KYS2 [R-3m] was studied in DFT (PBEsol), where its bulk modulus B0 equals 47 GPa.
AlSb (aluminum antimonide) was studied in DFT (PBEsol), where its bulk modulus B0 equals 54 GPa. As measured, AlSb (F-43m) has a bulk modulus of 58.2 GPa.
Within DFT (PBEsol), TiTaRu2 [P4/mmm] is found to have a bulk modulus B0 of 252 GPa.
trigonal In2AlAs3 (indium aluminum arsenide) [P-3m1] was studied in DFT (PBEsol), where its bulk modulus B0 equals 76 GPa.
Within DFT (PBEsol), hcp Li is found to have a bulk modulus B0 of 14 GPa. In the lab, Li (Im-3m) shows a bulk modulus of 11.556 GPa (isothermal, piston-cylinder compression).
Within DFT (PBEsol), InN (indium nitride) (-2.4% biaxial strain in the (0001) plane) is found to have a bulk modulus B0 of 154 GPa. Measurements on unstrained InN (wurtzite, P63mc) find a bulk modulus of 144 GPa (X-ray diffraction).
trigonal InAlP2 (indium aluminum phosphide) [P3m1] was studied in DFT (PBEsol), where its bulk modulus B0 equals 76 GPa.
Na [P63/mmc] was studied in DFT (PBEsol), where its bulk modulus B0 equals 8 GPa. Experiment gives Na (Im-3m) a bulk modulus of 6.4 GPa (298 K).
Within PET-OMAD-S (machine-learned potential), rock salt HfN (at 12 GPa) is found to have a bulk modulus B0 of 301 GPa. When HfN (Fm-3m) at ambient pressure is measured, the bulk modulus is 260 GPa.
Within DFT (PBEsol), tetragonal Sc2BiSb (scandium bismuth antimonide) [P4/mmm] is found to have a bulk modulus B0 of 68 GPa.
tetragonal Nb-Mo compound NbMo2 [I4/mmm] was studied in PET-OMAD-S (machine-learned potential), where its bulk modulus B0 equals 224 GPa.
trigonal TaNbC2 (tantalum niobium carbide) [P-3m1] was studied in DFT (PBEsol), where its bulk modulus B0 equals 302 GPa.
NaCl-type LaAs was studied in MACE-MPA-0 (machine-learned potential), where its bulk modulus B0 equals 62 GPa. As measured, it has a bulk modulus of 92 GPa.
orthorhombic HfTi3N2 (hafnium titanium nitride) [Amm2] was studied in r2SCAN meta-GGA, where its bulk modulus B0 equals 211 GPa.
cubic AgI (silver iodide) [F-43m] was studied in GFN1-xTB (tight binding), where its bulk modulus B0 equals 42 GPa. Experimentally, AgI (F-43m) has a bulk modulus of 24.3 GPa (zincblende).
hexagonal Zr2TaHfN4 (zirconium tantalum hafnium nitride) [P-6m2] was studied in MACE-MPA-0 (machine-learned potential), where its bulk modulus B0 equals 277 GPa.
cubic Sc3AlN4 (scandium aluminum nitride) [Pm-3m] was studied in DFT (PBEsol), where its bulk modulus B0 equals 218 GPa.
HfMo3N4 [P-6m2] was studied in r2SCAN meta-GGA, where its bulk modulus B0 equals 329 GPa.
Within PET-OMAD-S (machine-learned potential), fcc Ca [Fm-3m] is found to have a bulk modulus B0 of 18 GPa. As measured, Ca (Fm-3m) has a bulk modulus of 17.2 GPa.
Be4Se3S [P-43m] was studied in DFT (PBEsol), where its bulk modulus B0 equals 83 GPa.
trigonal SrMg2Sb2 (strontium magnesium antimonide) [P-3m1] was studied in DFT (PBEsol), where its bulk modulus B0 equals 41 GPa.
B2 ScAg [Pm-3m] was studied in DFT (PBEsol), where its bulk modulus B0 equals 92 GPa.
Within DFT (PBEsol), cubic Mg3PbS4 (magnesium lead sulfide) [Pm-3m] is found to have a bulk modulus B0 of 70 GPa.
Within DFT (PBE), tetragonal AlB2N2P [I-4m2] is found to have a bulk modulus B0 of 207 GPa.
Within DFT (PBEsol), trigonal Ge3Si [P3m1] (-4.5% biaxial strain in the (0001) plane) is found to have a bulk modulus B0 of 101 GPa.
Within PET-OMat-S (machine-learned potential), trigonal Y2InN3 (yttrium indium nitride) [P-3m1] is found to have a bulk modulus B0 of 152 GPa.
Within DFT (PBEsol), tetragonal Sc2NiPdSb2 (scandium nickel palladium antimonide) [P-4m2] is found to have a bulk modulus B0 of 113 GPa.
rock salt MgS was studied in DFT (PBEsol), where its bulk modulus B0 equals 78 GPa. Experimentally, it has a bulk modulus of 78.9 GPa (powder, high-pressure equation of state).
cubic RbAg3Cl4 (rubidium silver chloride) [Pm-3m] was studied in DFT (PBEsol), where its bulk modulus B0 equals 39 GPa.
Ta [Im-3m] was studied in DFT (PBE), where its bulk modulus B0 equals 197 GPa. In experiments on Ta (Im-3m), the bulk modulus is 200 GPa (300 K).
Within optB88-vdW, tetragonal Ag2BrCl [P4/mmm] is found to have a bulk modulus B0 of 44 GPa.
Within PET-OMAD-S (machine-learned potential), tetragonal CuInTe2 (copper indium telluride) [I-42d] (at 1.5 GPa) is found to have a bulk modulus B0 of 56 GPa. In the lab, CuInTe2 (chalcopyrite, I-42d) at ambient pressure shows a bulk modulus of 36 GPa.